Simulation summary

| Formula | Space group | System | Theory | Remark | Result | measured |
|---|---|---|---|---|---|---|
| BaYFe2O5 | P4/mmm | - | r2SCAN meta-GGA | not the ground state | density of states N(E) averaged over approximately E_F ± 0.2 eV 0.208 states/eV per atom; spin polarization near the Fermi level -58.25 %; largest local spin magnetic moment μ_spin 3.745 μ_B | - |
| AlIn2Sb3 | Imm2 | uniaxial strain ε = -2% along [100] | HSE06 hybrid DFT | - | theoretical electronic band gap 0.00 eV | - |
| VAg5Zn4 | P4/mmm | - | PET-OMat-S (machine-learned potential) | - | lowest zone-center optical phonon frequency (negative if imaginary) 39.21 cm-1 | - |
| Cu2AlGaSSe3 | P1 | - | r2SCAN0 | - | theoretical electronic band gap 2.90 eV | - |
| CaPbTl2Se2Br2 | R3m | - | PBE0 | - | theoretical electronic band gap 2.28 eV | - |
| NbFe2 | Fd-3m | spin-unpolarized | DFT (PBEsol) | - | density of states N(E) averaged over approximately E_F ± 0.2 eV 1.494 states/eV per atom; energy relative to the ferromagnetically initialized state 26.52 meV per Fe atom | - |
| ScInO3 | P63/mmc | - | r2SCAN meta-GGA | - | E_form -2.79 eV/atom | - |
| Pb6SiGeO2 | P4/mmm | - | DFT (PBEsol) | - | density ρ 9.562 g/cm^3; average nearest-neighbor distance 2.665 Å; a-axis length 4.924 Å; c-axis lattice parameter 9.857 Å; average distance from the Pb site to its 2 nearest neighbors 2.463 Å | - |
| Mo2CrNbN4 | P-3m1 | - | r2SCAN meta-GGA | - | density of states N(E) averaged over approximately E_F ± 0.2 eV 0.432 states/eV per atom; Hill shear modulus 225.7 GPa; modulus of elasticity (Hill average) 558.1 GPa; C11 614.2 GPa; C12 213.1 GPa; C13 189.6 GPa | - |
| VRe | P21/m | - | HSE06 hybrid DFT | - | theoretical electronic band gap 0.00 eV | - |
| Sc2Ge2S7 | C2/m | - | LAK | - | electron band mass 0.33 m_e | - |
| TlCdCrBr6 | P312 | - | DFT (PBEsol) | - | density ρ 4.956 g/cm^3; average nearest-neighbor distance 2.606 Å; a-axis length 6.837 Å; c-axis lattice parameter 7.020 Å; average distance from the Br site to its 2 nearest neighbors 2.625 Å | - |
| BaMn2F6 | P-31m | lattice fixed to that of PbMn2F6 | PBEsol+U | - | largest local spin magnetic moment μ_spin 4.659 μ_B | - |
| Cr3FeAl4 | P4/mmm | - | r2SCAN meta-GGA | not the ground state | theoretical electronic band gap 0.00 eV | - |
| lithium phosphate | P-43m | - | MS0 | - | E_onset (α = 10 μm⁻¹) 7.821 eV; spectral reflectance at 589 nm 5.183 %; refractive index at 589 nm 1.590; 589 nm extinction coefficient 0.000; refractive index at 193 nm 1.758; 193 nm extinction coefficient 0.000 | Li3PO4 (phase not stated): refractive index 1.555 (at 589 nm, middle principal value) |
| C20H16Br4InS8Se8 | P-1 | - | r2SCAN+D3(BJ) | - | a-axis length 6.672 Å; b lattice parameter 8.184 Å; c-axis lattice parameter 33.60 Å; density ρ 2.867 g/cm^3; average nearest-neighbor distance 1.474 Å; minimum distance from In to its nearest neighbors 2.505 Å | a = 6.726, b = 8.362, c = 33.554 Å (293.1 K, X-ray diffraction, on the paper's own axes) |